Mo4Se7Te (Pm) was studied in DFT (LDA) (remark: doubtful: it includes the strain energy of another functional's geometry), where its formation energy from the elements equals -0.65 eV per atom.
A sheet of MoSTe (+1% uniaxial strain along a shortest lattice vector) was studied in LDA (VWN), where its calculated bandgap equals 0.89 eV.
Within DFT (PBE), tetragonal NdFeC2 (P4_1) is found to have a formation energy from the elements of -0.19 eV per atom.
monoclinic Al4GaP4Sb (Cm) ((001) in-plane biaxial strain of -3%) was studied in DFT (PBE), where its strain energy per atom equals 16.58 meV per atom and its half-trace of the in-plane stress tensor (compression negative) equals -4.031 GPa.
monoclinic TiTa2Nb3N6 (Cm) (sheared by +6.75% between the [001] and [010] axes) was studied in DFT (PBEsol), where its mean density of states in a window of roughly ±0.4 eV centred on EF equals 0.367 states/eV per atom, its strain energy per atom equals 25.55 meV per atom and its shear stress component equals 11.61 GPa.
Within PBE+D3(BJ), trigonal Te is found to have an elastic stiffness constant C44 of 47.12 GPa, a Hill-averaged Poisson ratio of 0.231, an isotropic aggregate VP of 3.210 km/s, a transverse acoustic velocity vT in polycrystalline form of 1.898 km/s and a Debye temperature from elastic constants of 197.0 K. Experimentally, it has a C44 of 31.2 GPa (trigonal, single crystal, constant electric field), a Poisson's ratio of 0.33 (hexagonal), a longitudinal speed of sound of 2.61 km/s, a transverse speed of sound of 1.41 km/s (polycrystal, 98% dense, ultrasonic pulse-echo) and a Debye temperature of 153 K (low-temperature value).
hexagonal Zr2Al3C4 (P6_3/mmc) (uniaxial strain ∥ [11-20]: -2%) was studied in MACE-MPA-0 (machine-learned potential), where its strain energy per atom equals 5.596 meV per atom and its σ (uniaxial, tension positive) equals -7.575 GPa.
TbY2O4Cl (P4/mmm) was studied in SevenNet-0 (machine-learned potential), where its elastic stiffness constant C11 equals 161.6 GPa, its elastic stiffness constant C12 equals 64.14 GPa, its elastic stiffness constant C13 equals 19.83 GPa, its elastic stiffness constant C33 equals 94.81 GPa and its elastic stiffness constant C44 equals -25.76 GPa.
Within DFT (PBE), orthorhombic MnFeCo2Ni4 (Pmm2) ((010) in-plane biaxial strain of +0.5%) is found to have a unit-cell parameter a of 3.570 Å, a length of lattice vector b of 3.543 Å, a unit-cell edge length c of 7.138 Å, a ρ of 8.522 g/cm3, a ⟨dNN⟩ of 2.493 Å and a min. Fe–1NN distance of 2.466 Å.
orthorhombic ordered Sn0.5Si0.5O2 (Cmmm) was studied in DFT (LDA), where its lowest q = 0 optical phonon frequency ν_opt (minus sign if imaginary) equals 134.8 cm⁻¹.
rhombohedral Pb3Sn2S2Se3 (R-3m) was studied in PET-MAD-S 1.6 (machine-learned potential), where its elastic stiffness constant C44 equals 38.51 GPa, its Hill-averaged Poisson ratio equals 0.291, its isotropic aggregate VP equals 3.461 km/s, its transverse acoustic velocity vT in polycrystalline form equals 1.879 km/s and its Debye temperature from elastic constants equals 206.5 K.
Sc2YAl3N6 (C2/m) was studied in PET-OMat-S (machine-learned potential), where its average volume per atom equals 11.0 Å3/atom.
orthorhombic LaSO (Cmce) (uniaxial strain ∥ [100]: +1.5%) was studied in DFT (PBEsol) (remark: doubtful), where its hole effective mass (harmonic mean over directions) equals 0.831 mₑ.
orthorhombic NiRh2 (Immm) was studied in MACE-MPA-0 (machine-learned potential), where its lowest q = 0 optical phonon frequency ν_opt (minus sign if imaginary) equals 130.6 cm⁻¹.
Within DFT (PBEsol), rhombohedral PtMn (R-3m) (remark: not the ground state) is found to have a ρ of 14.38 g/cm3, a ⟨dNN⟩ of 2.666 Å, a unit-cell parameter a of 2.807 Å, a unit-cell edge length c of 12.70 Å and a minimum distance from Pt to any other atom of 2.666 Å.
hexagonal CaCu5 (P6/mmm) ((0001) in-plane biaxial strain of +0.5%) was studied in DFT (r2SCAN), where its unit-cell parameter a equals 5.095 Å, its unit-cell edge length c equals 3.971 Å, its ρ equals 6.655 g/cm3, its ⟨dNN⟩ equals 2.549 Å, its min. Ca–1NN distance equals 2.941 Å and its distance from Ca to its farthest first-shell neighbor equals 3.230 Å. In experiments on unstrained CaCu5 (CaCu5 type, P6/mmm), a = 5.09, c = 4.09 Å.
hexagonal AgAs (P6_3/mmc) was studied in DFT (PBE), where its mean density of states in a window of roughly ±0.2 eV centred on EF equals 0.461 states/eV per atom and its ⟨vF⟩ equals 6.864 10⁵ m/s.
tetragonal CuInSn2P4 (I-4) (sheared by +3.6% between the [100] and [001] axes) was studied in DFT (PBE) (remark: doubtful: the gap is so narrow that the bands may be crossed or inverted), where its calculated direct band gap equals 0.133 eV.
monoclinic VNbAs2Cl2 (P2/m) was studied in DFT (LDA), where its mean density of states in a window of roughly ±0.4 eV centred on EF equals 0.495 states/eV per atom and its max. atomic spin moment ms equals 1.231 Bohr magnetons.
A freestanding sheet of ZrTiS2Se2 (+2% uniaxial strain along the shortest lattice vector, other dimensions fixed) was studied in DFT (PBEsol) (remark: doubtful), where its mean density of states in a window of roughly ±0.2 eV centred on EF equals 0.100 states/eV per atom.
rhombohedral ordered Si0.5Ge0.5 (R-3m) was studied in DFT (r2SCAN), where its average volume per atom equals 21.3 Å3/atom.
Within DFT (PBE), MnP-type NiSi (Pnma) (under an applied pressure of 10 GPa) is found to have a calculated bandgap of 0.00 eV. Experiment gives NiSi (Pnma) at ambient pressure a band gap of 0 eV (a metal, no gap).
monoclinic Mg3Cd4HgSe8 (Pm) ((010) in-plane biaxial strain of +2%) was studied in DFT (LDA), where its calculated direct band gap equals 0.564 eV.
Within DFT (r2SCAN), trigonal Sn2GeSiO8 (P3m1) is found to have a calculated bandgap of 2.44 eV.
trigonal ZrSi7C8 (P3m1) was studied in DFT (PBEsol) (remark: doubtful: it includes the strain energy of another functional's geometry), where its formation energy from the elements equals -0.15 eV per atom.
Within DFT (PBEsol), tetragonal Nb3ZrO8 (I-42m) ((110) in-plane biaxial strain of +0.75%) is found to have a unit-cell edge length c of 10.19 Å.
Within hybrid DFT (HSE06), trigonal ordered CdS0.5Te0.5 (P3m1) is found to have a calculated bandgap of 0.88 eV.
orthorhombic BaSrTa2O6 (Amm2) was studied in PW91 (remark: doubtful), where its density of states at the Fermi energy equals 0.256 states/eV per atom.
Within PET-OMat-S (machine-learned potential), tetragonal RuCo4Si10 (I4/mmm) ((001) in-plane biaxial strain of +1%) is found to have a strain energy per atom of 1.475 meV per atom and a half-trace of the in-plane stress tensor (compression negative) of 1.588 GPa.
tetragonal MnCoGa2 (P4/mmm) was studied in DFT (PBEsol), where its average volume per atom equals 12.1 Å3/atom. Experiment gives MnCoGa2 (Fm-3m) a volume of 12.47 Å³/atom (diffraction).
cubic HfCr3N4 (Pm-3m) was studied in MACE-MPA-0 (machine-learned potential) (remark: not the ground state), where its isotropic shear modulus μ (Hill approximation) equals 86.11 GPa, its polycrystalline Young's modulus (Hill) equals 228.8 GPa, its elastic stiffness constant C11 equals 410.3 GPa, its elastic stiffness constant C12 equals 128.9 GPa, its elastic stiffness constant C44 equals 61.30 GPa and its Hill-averaged Poisson ratio equals 0.329.
Within DFT (PBEsol), MgO (Fm-3m) (-1.5% biaxial strain in the (111) plane) is found to have a static dielectric constant ε0 of 9.3. In the lab, unstrained MgO (periclase, Fm-3m) shows a static permittivity of 9.8.